Calculated properties

GGA-PBEsol run on RbMgCrCl6 [P312], spins alternating (0001) planes finished: largest single-site spin moment (m_max) = 2.825 μB, E − E(FM start) = -0.15 meV per Cr atom
GGA-PBEsol run on Sc-Hf-Co-Zn compound ScHfCoZn [No. 99], ferromagnetic (100) planes stacked antiferromagnetically (remark: doubtful) finished: largest single-site spin moment (m_max) = 0.000 μB
PBEsol+SOC run on wolframite-type NiMoO4 [P2/c], spins up-up-down finished: largest single-site spin moment (m_max) = 1.402 μB, largest orbital moment magnitude on any atom = 0.132 μB, energy measured from the state obtained with initially parallel spins = -41.68 meV per Ni atom [expt.: NiMoO4 (C2/m): ordered moment 1.62 μB (for Ni, 1.5 K, neutron powder diffraction)]
LDA run on cesium iridium sulfide (Cs4IrS4) [No. 12], ε_[100] = +3%, uniaxial (remark: not the ground state; doubtful: the run may have ended in a false, metastable or unconverged electronic or spin state) finished: largest single-site spin moment (m_max) = 0.003 μB
GGA-PBEsol run on HgCr2O4 (mercury chromite) [No. 141] finished: largest single-site spin moment (m_max) = 2.321 μB [expt.: HgCr2O4 (Fd-3m): ordered moment 1.74 μB (for Cr, assuming a single magnetic phase, at a low temperature, by neutron diffraction, on a polycrystal)]
HSE12 run on AcFeO6I [P312] finished: largest single-site spin moment (m_max) = 4.180 μB
r²SCAN run on MoInF6 [Fm-3m] finished: largest single-site spin moment (m_max) = 2.602 μB
HSEsol run on MnGa2SbO8 [Cmmm], at 15 GPa finished: largest single-site spin moment (m_max) = 2.510 μB